DFT results

Q: What does DFT-PBEsol give for Ba2CaZr3O9 in P-3m1?
A: The calculated minimum vertical band gap is 3.426 eV.

Q: What does DFT (LDA) give for MoIrCoNi in Pmmm (on the lattice of NbIrCoNi)?
A: The N(E) within ~0.2 eV of EF is 1.110 states/eV per atom, the average Fermi velocity is 2.364 10⁵ m/s and the highest spin magnetic moment among all atomic sites is 0.000 μB.

Task: estimate the PW91 result for Ti3Ni5 in Im-3m.
Answer: calculated bandgap 0.00 eV

Q: What does SevenNet-l3i5 (machine-learned potential) give for titanium orthosilicate (TiSiO4) in P2_1/c?
A: The formation energy is -2.75 eV/atom.

Task: estimate the DFT-PBEsol result for thiospinel nickel cobalt sulphide.
Answer: volume per atom 13.9 Å3/atom

Experimentally, MgF2 (P42/mnm) has a volume of 10.87 Å³/atom (diffraction).
Q: What does PBE+D3(BJ) give for magnesium difluoride (MgF2) in P-3m1?
A: The volume per atom is 12.2 Å3/atom.

Task: estimate the DFT-PBE result for Fe3RhN in Pm-3m (remark: doubtful).
Answer: volume per atom 11.4 Å3/atom

Experiment gives FeCO3 (R-3c) a volume of 9.77 Å³/atom (diffraction).
Task: estimate the DFT-PBEsol result for siderite (iron(II) carbonate).
Answer: volume per atom 9.4 Å3/atom